| Compound | Symmetry | Method | Formation energy [eV/atom] | experiment |
|---|---|---|---|---|
| trigonal BaAg2Se2 | #164 | r2SCAN+rVV10 | -1.03 | - |
| rhombohedral magnesium metastannate (MgSnO3) | #161 | HSE06 | -2.13 | - |
| monoclinic Cd3KCsO4 | #8 | r2SCAN | -1.24 | - |
| trigonal BiHf2H2 | #164 | rev-vdW-DF2 | -0.21 | - |
| rhombohedral Ti2HfScN4 | #160 | r2SCAN | -1.97 | - |
| cubic RhLaH3 | #221 | r2SCAN | -0.63 | - |
| tetragonal silver pertechnetate (AgTcO4) | #141 | r2SCAN+rVV10 | -1.19 | - |
| CaAg2As2 | I4/mmm | r2SCAN | -0.45 | - |
| Rh2Te3 | R-3 | r2SCAN | -0.43 | - |
| cubic RhNiCa2H6 | #225 | PBEsol | -0.61 | - |
| orthorhombic InIO4 | #63 | r2SCAN+rVV10 | -1.01 | - |
| orthorhombic Mn2YPN | #63 | r2SCAN | -1.12 | - |
| cubic trisodium antimonide | #225 | r2SCAN | -0.55 | Na3Sb (P63/mmc): formation enthalpy = -200 kJ/mol (298 K, thermochemical tables) |
| orthorhombic GaIn3CsAs2 | #44 | r2SCAN | -0.31 | - |
| hexagonal GaMgLi | #189 | r2SCAN | -0.23 | - |
| cubic K3Bi | Fm-3m | r2SCAN | -0.50 | K3Bi (P63/mmc): formation enthalpy = -226.5 kJ/mol |